Q: What does WC give for a two-dimensional crystal of Sb2SeTe2 (in-plane εxx = εyy = +4.8%) (remark: doubtful: the gap is so narrow that the bands may be inverted)?
A: The average electron effective mass is 0.09 mₑ.

Q: What does DFT (PBE) give for tetragonal Bi2O10SbTa [No. 99] (constrained to the TaNb2SbO10 lattice)?
A: The density of states within about 0.4 eV of the Fermi energy is 0.176 states/eV per atom.

Task: estimate the DFT (PBE) result for gamma-MoC [P-6m2] (remark: without LO-TO splitting).
Answer: highest phonon wavenumber at q = 0 (without LO–TO splitting) 594 cm-1

Task: estimate the PET-OMAD-S (machine-learned potential) result for trigonal GaInSb2 [No. 156] (remark: without LO-TO splitting).
Answer: highest phonon wavenumber at q = 0 (without LO–TO splitting) 197 cm-1

Task: estimate the RPBE result for rhombohedral O3SnZn [No. 155] (ε_biax = +2.4% in the (0001) plane, all other strains zero).
Answer: calculated lowest direct band-gap energy E_dir 1.023 eV
Measurements on unstrained O3SnZn (R-3) find a band gap of 3.7 eV (powder, optical absorption).

Q: What does DFT (PBEsol) give for trigonal CrN6NbTi4 [No. 164] (uniaxial [0001] strain of +0.5%)?
A: The mean lateral strain ε_lat is -0.135 %.

Task: estimate the DFT (PBE) result for monoclinic CrMoN4W2 [No. 8] (under biaxial strain of -1.5% in the (100) plane) (remark: doubtful).
Answer: density of states within about 0.2 eV of the Fermi energy 0.557 states/eV per atom, strain energy 9.921 meV per atom and mean biaxial stress (tension positive) -10.15 GPa

Task: estimate the MACE-MPA-0 (machine-learned potential) result for SrSi2 [P4132].
Answer: cell volume per atom 23.3 Å^3/atom
In the lab, SrSi2 (P4132) shows a volume of 23.26 Å³/atom (diffraction).

Q: What does rev-vdW-DF2 give for Nb2Se3Te [P3m1] (at 4 GPa)?
A: The density of states within about 0.2 eV of the Fermi energy is 0.992 states/eV per atom.

Task: estimate the r²SCAN+rVV10 result for tetragonal HfO3Sn [No. 87].
Answer: calculated lowest direct band-gap energy E_dir 1.842 eV

Task: estimate the DFT (PBEsol) result for SrTiO3 [P4mm] (at 6 GPa).
Answer: cell volume per atom 11.5 Å^3/atom
As measured, SrTiO3 (Pm-3m) at ambient pressure has a volume of 11.85 Å³/atom (diffraction).

Task: estimate the DFT (PBEsol) result for monoclinic C5Nb2Ta3 [No. 8] (uniaxial [001] strain of +1.5%).
Answer: cell volume per atom 11.4 Å^3/atom